First-principles data

YZn12 [I4/mmm]
functional: DFT-PBE
volume: 15.7 Å³/atom
experiment: volume 15.73 Å³/atom (diffraction)

Ga₄Mg₃S₉ [P3̄m1]
functional: r²SCAN+rVV10
density-of-states mass of the electrons: 0.25 mₑ
electron mass in the lightest direction: 0.20 mₑ
electron mass in the heaviest direction: 0.58 mₑ
electrons' distance to the next band at their edge: 0.28 eV
density-of-states mass of the holes: 4.87 mₑ
hole mass in the lightest direction: 1.56 mₑ

tantalum oxide trifluoride [Cmcm]
functional: DFT-HSE06
volume: 17.5 Å³/atom

Be₃Li₂K₂F₁₀ [Fdd2]
functional: r²SCAN+rVV10
formation energy: -3.37 eV/atom